At the LDA level, RhIr₂Fe (No. 119) (at 4 GPa) shows a density of states within about 0.2 eV of the Fermi level of 1.184 states/eV per atom, a mean Fermi velocity of 4.161 10⁵ m/s, a spin polarisation near the Fermi level of -5.02 % and a largest spin moment on one atom of 1.277 μB.
According to Stillinger-Weber (force field), Zn₄HgSTe₄ (No. 160) (+0.5% uniaxial strain parallel to [1-100]) has an energy relative to the unstrained cell of 0.123 meV/atom and a uniaxial stress, positive in tension of 0.281 GPa.
At the HSE level, B₄PBiSb₂ (No. 160) shows a calculated smallest direct gap of 0.863 eV.
According to GGA-PBEsol, Zn₂HgBeS₄ (No. 121) has a formation energy of -0.7 eV per atom.
According to HSE06+D3(BJ), Hf2ZrS4Se2 (Cm) has a lowest optical phonon at the zone centre (negative if imaginary) of 60.28 cm⁻¹.
According to r²SCAN, YK2BiSeS3 (Pm) (remark: without LO-TO splitting) has a highest zone-center phonon of 253 cm⁻¹.
At the GGA-PBEsol level, Al₄CuW (No. 139) (remark: without LO-TO splitting) shows a highest zone-center phonon of 414 cm⁻¹.
At the GFN1-xTB (tight binding) level, rhombohedral WS₂ (+2.25% [11-20]/[0001] shear strain) (remark: doubtful: it relaxed to a cell whose proportions differ from the given one's by over 8%) shows an energy relative to the unstrained cell of 0.382 meV/atom and a shear stress of 0.319 GPa.
At the r²SCAN level, RbAgAsCl6 (C2) (on the lattice of KAgAsCl6) (remark: doubtful: two programs disagree under PBEsol) shows a mean distance from the Rb site to its 6 nearest neighbours of 3.210 Å.
At the r2SCAN+rVV10 level, zircon-type LuPO₄ shows a calculated smallest direct gap of 6.870 eV. In experiments on it, the band gap is 8.27 eV (approximate).
At the LDA level, AlAg₂BSe₄ (No. 82) shows an electron effective mass of 0.12 electron masses.
According to GGA-PBEsol, WTiGe (No. 129) has a formation energy of -0.1 eV per atom.
According to r²SCAN, beta-Mo₂ZrO₈ (-2.4% strain along the [010] axis, no transverse cell relaxation) has a lowest optical phonon at the zone centre (negative if imaginary) of 62.13 cm⁻¹, a mean electronic relative permittivity of 4.641 and a long-wavelength refractive index (mean over directions) of 2.154.
According to GGA-PBEsol, PdIrO₄ (No. 65) (+2.25% (001) biaxial strain) has a density of states within about 0.2 eV of the Fermi level of 0.714 states/eV per atom, a spin polarisation near the Fermi level of 5.85 % and a largest spin moment on one atom of 0.221 μB.
At the HSE level, AlIn₄PAs₄ (No. 44) (at 1.5 GPa) shows a lowest optical phonon at the zone centre (negative if imaginary) of 47.65 cm⁻¹.
At the optB88-vdW level, PdMn8 (I4/mmm) (on the lattice of PdNi8) shows a density of states within about 0.2 eV of the Fermi level of 1.319 states/eV per atom.
According to r²SCAN, KN3 (R-3m) (+6.75% shear strain between [1-100] and [11-20]) has a static dielectric constant of 4. In experiments on unstrained KN3 (I4/mcm), the static permittivity is 6.9.
According to GGA-PBEsol, BaCu2O2 (I41/amd) (+3% shear strain between [100] and [001]) has an energy relative to the unstrained cell of 0.767 meV/atom and a shear stress of 0.512 GPa.
According to GGA-PBEsol, ZnNiCoSc₃ (No. 139) has a density of 5.540 g/cm³, a mean distance to the nearest neighbour of 2.707 Å, a lattice constant a of 4.451 Å, a lattice constant c of 19.24 Å, a mean distance from Co to its 8 nearest neighbours of 2.694 Å and a mean distance from Ni to its 8 nearest neighbours of 2.693 Å.
According to LDA, SnTi₂LaC (No. 123) has a density of states within about 0.2 eV of the Fermi level of 1.095 states/eV per atom, a spin polarisation near the Fermi level of 1.40 % and a largest spin moment on one atom of 0.382 μB.
According to DD-PBE0, NaAlAsH (P63mc) (+1% uniaxial strain along [11-20]) has a calculated band gap of 2.9 eV.
At the GW (G0W0 from r2SCAN) level, Al₂YCNO (No. 166) shows a calculated band gap of 1.1 eV.
According to WC, Zn2Sn2S3Se (Cm) has an electron effective mass of 0.62 electron masses.
According to r²SCAN, Au₂Tl₂Se₃S (No. 38) has a density of states within about 0.2 eV of the Fermi level of 0.050 states/eV per atom.
At the GGA-PBEsol level, Pt₂TiCaGe (No. 119) shows a volume of 19 Å³ per atom.
At the HSE level, SnCu₂BaS₂Se₂ (No. 5) shows a calculated band gap of 1.8 eV. Measurements on SnCu2BaS2Se2 (P31) find a band gap of 1.63 eV.
At the GGA-PBEsol level, GdSiO (C2/m) (-1% uniaxial strain along [11-20]) shows a volume of 17 Å³ per atom.
At the LDA level, Pb₄Se₂STe (No. 65) shows a shear modulus (Hill average) of 33.43 GPa, a Young's modulus (Hill average) of 84.04 GPa, a highest zone-centre vibration of the computed cell of 172.3 cm⁻¹, a Poisson's ratio (Hill average) of 0.257, a longitudinal speed of sound in a polycrystal of 3.439 km/s and a transverse speed of sound in a polycrystal of 1.967 km/s.
At the HSE level, LaCu2Ga2 (I4/mmm) shows a formation energy of -0.5 eV per atom.
At the GFN1-xTB (tight binding) level, Al₃GaP₃Sb (No. 8) (-1% uniaxial strain parallel to [010]) shows an energy relative to the unstrained cell of 0.684 meV/atom and a uniaxial stress, positive in tension of -0.975 GPa.
According to rVV10, trigonal Se (+0.75% uniaxial strain parallel to [1-100]) (remark: doubtful: it relaxed to a cell whose proportions differ from the given one's by over 8%) has a calculated smallest direct gap of 0.644 eV. When unstrained Se (P3221) is measured, the smallest direct gap is 1.95 eV (at an unstated temperature).
At the MACE-MPA-0 (machine-learned potential) level, CoB (Pnma) shows a lowest optical phonon at the zone centre (negative if imaginary) of 176.8 cm⁻¹.